Computed values

Crystal, Functional, Theoretical lowest direct bandgap [eV], expt.
trirutile magnesium tantalate, DD-RSH-CAM, 5.545, band gap 4.28 eV (absorption edge in optical transmission)